Simulation summary

| Compound | Space group | Case | measured | Theory | Remark | Result |
|---|---|---|---|---|---|---|
| ZrGe2N4 | R3m, rhombohedral | substitutional Sb on the Ge site (3-fold site), 1/8 substitution | - | HSE06 hybrid DFT | - | calculated widest gap near the Fermi level 0.607 eV; calculated gap between filled and empty levels 0.000 eV |
| CuAsSe2 | Pnma, orthorhombic | - | - | HSEsol | - | calculated widest gap near the Fermi level 0.847 eV; calculated gap between filled and empty levels 0.847 eV |
| K4ZnBi2 | C2221, orthorhombic | substitutional Te on the Bi site, 1/8 substitution | - | HSE06 hybrid DFT | - | calculated widest gap near the Fermi level 0.516 eV; calculated gap between filled and empty levels 0.000 eV |
| RbKCd2As2 | P4mm | Ba substituting for Rb, 1 in 4 | - | mBJ | - | calculated widest gap near the Fermi level 0.909 eV; calculated gap between filled and empty levels 0.000 eV |
| spinel Ni2GeO4 | - | substitutional Se on the Ni site, 1/8 substitution | - | evGW0@r2SCAN | - | calculated widest gap near the Fermi level 2.492 eV; calculated gap between filled and empty levels 2.492 eV |
| GeS2 | Fdd2, orthorhombic | substitutional Pt on the Ge site (site 2 of 2), 1/12 substitution | undoped GeS2 (phase not stated): band gap = 3.4 eV | HSEsol | - | calculated widest gap near the Fermi level 1.251 eV; calculated gap between filled and empty levels 1.251 eV |
| BeZn3S2Se2 | Cmm2, orthorhombic | - | - | HSE06 hybrid DFT | - | calculated widest gap near the Fermi level 3.252 eV; calculated gap between filled and empty levels 3.252 eV |
| chalcopyrite ZnGeAs2 | - | - | band gap = 1.15 eV (chalcopyrite, 300 K) | HSE06 hybrid DFT | - | calculated widest gap near the Fermi level 1.117 eV; calculated gap between filled and empty levels 1.117 eV |
| LiAg3I4 | I-42m, tetragonal | neutral I self-interstitial, 32-site supercell | - | HSE06 hybrid DFT | - | calculated widest gap near the Fermi level 2.033 eV; calculated gap between filled and empty levels 0.000 eV |
| c-Zr3N4 | - | substitutional Sn on the Zr site, 1/12 substitution | undoped Zr3N4 (cubic Th3P4 type, I-43d): band gap = 1.6 eV (direct; spectroscopy combined with theory, soft X-ray spectroscopy) | HISS | - | calculated widest gap near the Fermi level 2.402 eV; calculated gap between filled and empty levels 2.402 eV |
| ordered Sc0.5Ga0.25Al0.25N | C2/m, monoclinic | neutral Al-on-Sc antisite defect, 32-site supercell | - | r2SCAN+SOC | - | calculated widest gap near the Fermi level 1.799 eV; calculated gap between filled and empty levels 1.799 eV |
| ordered BeHg0.5Zn1.5Te3 | Cm, monoclinic | substitutional S on the Te site (site 6 of 6), 1/18 substitution | - | DFT (PBEsol) | - | calculated widest gap near the Fermi level 0.985 eV; calculated gap between filled and empty levels 0.985 eV |
| Lu2Sn2O7 | Fd-3m, cubic | substitutional Ta on the Lu site, 1/8 substitution | - | rev-vdW-DF2 | - | calculated widest gap near the Fermi level 1.803 eV; calculated gap between filled and empty levels 1.803 eV |
| Rb5AgAs2 | R-3m, rhombohedral | - | - | B3PW91 | - | calculated widest gap near the Fermi level 1.457 eV; calculated gap between filled and empty levels 1.457 eV |
| rhombohedral BiAlO3 | - | - | - | DFT-LDA | - | calculated widest gap near the Fermi level 2.941 eV; calculated gap between filled and empty levels 2.941 eV |
| Mg3Y2Si3N8 | Pm, monoclinic | neutral vacant N site (site 4 of 6), 32-site supercell | - | DFT (PBEsol) | doubtful | calculated widest gap near the Fermi level 0.542 eV |
| HgZn4Te5 | I-4m2 | As substituting for Te (site 1 of 3), 1 in 25 | - | HSE06 hybrid DFT | doubtful: a missing or small moment may come from starting with too little spin, or none | calculated widest gap near the Fermi level 1.494 eV; calculated gap between filled and empty levels 0.000 eV |
| ordered Mg0.25Cd0.5Zn0.25Se | P3m1, trigonal | substitutional P on the Se site (next to 3 Mg and 1 Zn), 1/16 substitution | - | HSE06 hybrid DFT | - | calculated widest gap near the Fermi level 1.672 eV; calculated gap between filled and empty levels 0.000 eV; net spin moment of the cell 1 μB; largest spin moment on one atom 0.270 μB |
| Ta3TeI7 | P63mc, hexagonal | substitutional Se on the I site (site 2 of 3), 1/28 substitution | - | HSE06+D3(BJ) | - | calculated widest gap near the Fermi level 0.775 eV; calculated gap between filled and empty levels 0.775 eV; net spin moment of the cell 1 μB; largest spin moment on one atom 0.287 μB |
| BaNiO3 | P63mc, hexagonal | substitutional Ru on the Ni site, 1/6 substitution | - | HSE06 hybrid DFT | doubtful | calculated widest gap near the Fermi level 1.165 eV |
| Ca2SnO4 | Pbam | Gd substituting for Ca, 1 in 8 | undoped Ca2SnO4 (Pbam): band gap = 5.05 eV | B3LYP | - | calculated widest gap near the Fermi level 3.782 eV; calculated gap between filled and empty levels 0.000 eV |
| In4Ga2TeSe5 | P3m1, trigonal | substitutional Ge on the Ga site (next to 1 In and 3 Se), 1/6 substitution | - | PBEsol+D3 | - | calculated widest gap near the Fermi level 0.425 eV; calculated gap between filled and empty levels 0.000 eV |
| CsKCdPb | Ama2, orthorhombic | substitutional Ga on the Pb site, 1/8 substitution | - | HISS | doubtful | calculated widest gap near the Fermi level 0.481 eV; calculated gap between filled and empty levels 0.481 eV |
| Ga3PAs2 | C2221, orthorhombic | neutral P-on-As antisite defect (site 2 of 2), 24-site supercell | - | HSE06 hybrid DFT | - | calculated widest gap near the Fermi level 1.849 eV; calculated gap between filled and empty levels 1.849 eV |
| LiSrBi | P4/nmm, tetragonal | - | - | r2SCAN meta-GGA | - | calculated widest gap near the Fermi level 1.036 eV; calculated gap between filled and empty levels 1.036 eV |
| cubic ZrV2O7 | Pa-3, cubic | substitutional Ga on the Zr site, 1/4 substitution | undoped ZrV2O7 (Pa-3): optical gap = 2.05 eV (ceramic, 298 K, UV-vis absorption) | DFT (PBEsol) | doubtful: the cell isn't fully relaxed | calculated widest gap near the Fermi level 2.537 eV; calculated gap between filled and empty levels 0.000 eV |
| CdIn2O4 | I41/amd | Ta substituting for In, 1 in 8 | - | DFT (PBEsol) | - | calculated widest gap near the Fermi level 0.909 eV; calculated gap between filled and empty levels 0.000 eV |
| ordered PbS0.5Se0.375Te0.125 | P-1, triclinic | neutral vacant Se site (site 2 of 2), 32-site supercell | - | HSE06 hybrid DFT | - | calculated widest gap near the Fermi level 0.426 eV; calculated gap between filled and empty levels 0.426 eV |
| K4H3Cl | Cmmm, orthorhombic | - | - | GW (G0W0 from r2SCAN) | - | calculated widest gap near the Fermi level 6.451 eV; calculated gap between filled and empty levels 6.451 eV |
| ordered Ga0.5Al0.5As | P3m1, trigonal | - | - | HSE06 hybrid DFT | - | calculated widest gap near the Fermi level 1.702 eV; calculated gap between filled and empty levels 1.702 eV |
| ordered W0.75Mo0.25SeTe | P-6m2, hexagonal | neutral Se-on-Mo antisite defect, 48-site supercell | - | HSE06 hybrid DFT | - | calculated widest gap near the Fermi level 0.328 eV; calculated gap between filled and empty levels 0.283 eV; net spin moment of the cell 0.001 μB; largest spin moment on one atom 0.010 μB |
| RbLaS2 | R-3m | - | RbLaS2 (R-3m): band gap = 3.84 eV (doped, band edge in photoluminescence excitation) | HSE06 hybrid DFT | - | calculated widest gap near the Fermi level 3.514 eV; calculated gap between filled and empty levels 3.514 eV |